{"formula": "ordered Mo0.5W0.5S2", "sg": "C2/m, no. 12", "xc": "PBE+D3(BJ)", "volume [Å3/atom]": 17.4}
{"formula": "α-quartz GeO2", "xc": "PBEsol", "volume [Å3/atom]": 13.6, "observed": "volume 13.54 Å³/atom (298 K, diffraction)"}
{"formula": "orthorhombic InS", "xc": "PBEsol", "volume [Å3/atom]": 22.9, "observed": "volume 23.29 Å³/atom (diffraction)"}
{"formula": "AsCd2Cl", "sg": "P3m1, no. 156", "xc": "MACE-MPA-0 (machine-learned potential)", "volume [Å3/atom]": 31.9}
{"formula": "Zr2InN3", "sg": "Immm", "xc": "PBE", "volume [Å3/atom]": 12.6}
{"formula": "GeTlY", "sg": "Cmcm, no. 63", "xc": "PET-OMat-S (machine-learned potential)", "volume [Å3/atom]": 24.5}
{"formula": "NbS5Se3TaW2", "sg": "Pm, no. 6", "xc": "r²SCAN+D3(BJ)", "volume [Å3/atom]": 19.7}
{"formula": "ordered Cd0.5Hg0.5Se", "sg": "P3m1, no. 156", "xc": "PBEsol", "volume [Å3/atom]": 28.6}
{"formula": "GaN", "xc": "r2SCAN", "volume [Å3/atom]": 11.4, "observed": "volume 11.52 Å³/atom (diffraction)"}
{"formula": "Ni", "xc": "SevenNet-0 (machine-learned potential)", "volume [Å3/atom]": 10.8, "observed": "volume 10.94 Å³/atom (293 K, diffraction)"}
{"formula": "Mo6W", "sg": "C2/m, no. 12", "xc": "EAM (force field)", "volume [Å3/atom]": 15.7}
{"formula": "HfZrSn2Se8", "sg": "C2", "xc": "PBEsol", "volume [Å3/atom]": 30.1}
{"formula": "GeO8Si2Sn", "sg": "Imm2, no. 44", "xc": "r2SCAN", "volume [Å3/atom]": 9.2}
{"formula": "Mo5W", "sg": "C2/m, no. 12", "xc": "r2SCAN", "volume [Å3/atom]": 15.7}
{"formula": "Ga2N5SbScY", "sg": "Imm2, no. 44", "xc": "PBEsol", "volume [Å3/atom]": 14.4}
{"formula": "CdH4I6O2Rb2Zn", "sg": "P1, no. 1", "xc": "PBEsol", "volume [Å3/atom]": 29.1}
{"formula": "AuI3Rb", "sg": "C2/m, no. 12", "xc": "r2SCAN", "volume [Å3/atom]": 42.2, "observed": "volume 40.85 Å³/atom (295 K, diffraction)"}
{"formula": "VSnH", "sg": "P-6m2", "xc": "AM05", "volume [Å3/atom]": 12.4}
{"formula": "CGe2Si2Sn", "sg": "P3m1, no. 156", "xc": "MACE-MPA-0 (machine-learned potential)", "volume [Å3/atom]": 19.9}
{"formula": "stishovite (O2Si)", "sg": "P42/mnm, no. 136", "xc": "MACE-MPA-0+D3(BJ) (machine-learned potential)", "volume [Å3/atom]": 8.0, "observed": "volume 7.75 Å³/atom (diffraction)"}
{"formula": "Bi2Mg2Sr", "sg": "P-3m1, no. 164", "xc": "PBEsol", "volume [Å3/atom]": 31.3}
{"formula": "BiSbSeTe2", "sg": "R3m, no. 160", "xc": "PBEsol+D3", "volume [Å3/atom]": 29.6}
{"formula": "tetragonal SrTiO3", "sg": "I4/mcm", "xc": "SevenNet-0 (machine-learned potential)", "volume [Å3/atom]": 12.3, "observed": "volume 11.84 Å³/atom (diffraction)"}
{"formula": "body-centered cubic V", "xc": "MACE-MPA-0 (machine-learned potential)", "volume [Å3/atom]": 13.2, "observed": "volume 13.72 Å³/atom (diffraction)"}
{"formula": "B1 PbTe", "xc": "PBE", "volume [Å3/atom]": 35.4, "observed": "volume 33.61 Å³/atom (298 K, diffraction)"}
{"formula": "Br2ClCsPb", "sg": "P4/mmm, no. 123", "xc": "PET-OMAD-S+D3(BJ) (machine-learned potential)", "volume [Å3/atom]": 37.3}
{"formula": "ordered Mg0.25Cd0.75O", "sg": "Pm-3m, no. 221", "xc": "PBE", "volume [Å3/atom]": 12.9}
{"formula": "Ge", "xc": "r2SCAN", "volume [Å3/atom]": 22.9, "observed": "volume 22.63 Å³/atom (diffraction)"}
{"formula": "AlGa4InN6", "sg": "Cm, no. 8", "xc": "r2SCAN", "volume [Å3/atom]": 11.8}
{"formula": "C2MoSi", "sg": "P63mc, no. 186", "xc": "MACE-MPA-0 (machine-learned potential)", "volume [Å3/atom]": 11.6}
{"formula": "MnP-type NiSi", "xc": "PBE", "volume [Å3/atom]": 12.2, "observed": "volume 12.10 Å³/atom (diffraction)"}
{"formula": "BLiSe2", "sg": "P3m1, no. 156", "xc": "LDA", "volume [Å3/atom]": 17.2}